Simulation summary

Formula; Space group; System; measured; Theory; Remark; Result
SbSc; #194; -; -; r2SCAN meta-GGA; doubtful; electronic DOS in a window of about ±0.2 eV centered on the Fermi energy 0.072 states/eV per atom
Sm4FeIn; F-43m; -; -; DFT (PBE); 4f levels left out; theoretical E_g sampled on the k-grid (possibly larger than the full-zone gap, set to 0 when less than 0.1 eV) 0.00 eV
F6LaLu; #10; fixed YLuF6 cell; -; DFT (PBEsol); without LO-TO splitting; highest Γ-point phonon frequency 574 cm-1
NiSnNb2O8; C2/m; -0.5% biaxial strain in the (001) plane; -; PBE+U; -; effective mass of electrons 1.73 m0
Se2Ta; -; isolated sheet; -; DFT (PBEsol); without LO-TO splitting; highest Γ-point phonon frequency 260 cm-1
BaBiNaO6Sn; #216; -; -; AM05; -; V/N 14.3 Å^3/atom
TiW; #65; uniaxially strained by -1.5% along [010]; -; DFT (PBEsol); -; "unit-cell parameter a 3.153 Å; unit cell dimension b 4.436 Å; c 4.453 Å; mass density 12.35 g/cm³; mean NN distance 2.721 Å; minimum first-shell coordination distance d_min of Ti 2.721 Å"
C4PbSi3; #156; uniaxially strained by -0.75% along [11-20]; -; DFT (PBEsol); -; "elastic strain energy 0.763 meV/atom; uniaxial stress σ (positive in tension) -2.639 GPa"
MoN2Ti; #187; uniaxially strained by +1% along [0001]; -; PET-MAD-S 1.6 (machine-learned potential); -; V/N 9.9 Å^3/atom
Al2GaIn2Sb5; #8; -3% (001) biaxial strain; -; rSCAN; -; effective mass of electrons 0.15 m0
C2MoSi; #156; -; -; PW91; doubtful: it includes the strain energy of another functional's geometry; formation energy 0.19 eV per atom
La2NiSb4Zn; #115; -; -; AM05; -; electronic DOS in a window of about ±0.2 eV centered on the Fermi energy 0.339 states/eV per atom
Li2Ag3; I4/mmm; +2.4% biaxial strain in the (001) plane, other dimensions held; -; DFT (PBEsol); -; theoretical bandgap energy 0.00 eV
IrMn3; #194; +0.8% (11-20) biaxial strain; -; PET-OMAD-S (machine-learned potential); -; "elastic strain energy 2.405 meV/atom; mean in-plane normal stress in the tension-positive convention 4.173 GPa"
MnP-type CrP; -; +0.75% (001) biaxial strain; unstrained CrP (Pnma): volume 12.47 Å³/atom (diffraction); r2SCAN meta-GGA; -; V/N 12.1 Å^3/atom
LuMn4O8Sc; #12; -; -; DFT (PBEsol); not the ground state; "mass density 5.668 g/cm³; mean NN distance 1.985 Å; unit-cell parameter a 16.45 Å; unit cell dimension b 3.434 Å; c 5.930 Å; interaxial angle β in the conventional cell 96.97 degrees"
NaAgClBr; R3m; -; -; DFT (PBEsol); -; effective mass of electrons 0.29 m0
CdPbSSe; #160; -; -; DFT (PBE); -; formation energy -0.51 eV per atom
Ag3P7Sn; #11; +3% (001) biaxial strain; -; r2SCAN meta-GGA; -; "directionally averaged hole effective mass (harmonic mean) 0.799 m0; mean in-plane normal stress in the tension-positive convention 4.149 GPa"
Al2AsCTl; #99; -; -; DFT (PBEsol); doubtful; electronic DOS in a window of about ±0.2 eV centered on the Fermi energy 0.098 states/eV per atom
Al9Pt2; #14; +2.25% (001) biaxial strain; -; DFT (PBEsol); -; "longest Al–X distance (X = first-shell neighbor) 3.154 Å; perpendicular strain ε_⊥ along the (001) normal -1.930 %"
CGeSi2; #115; -; -; DFT (PBE); -; "unit-cell parameter a 3.467 Å; c 5.137 Å; mass density 3.787 g/cm³; mean NN distance 2.086 Å"
HgPb3STe3; #25; -; -; DFT (PBE); doubtful: it includes the strain energy of another functional's geometry; formation energy -0.30 eV per atom
Cd4MgS3Se2; #8; -; -; DFT-LDA; doubtful: it includes the strain energy of another functional's geometry; formation energy -0.68 eV per atom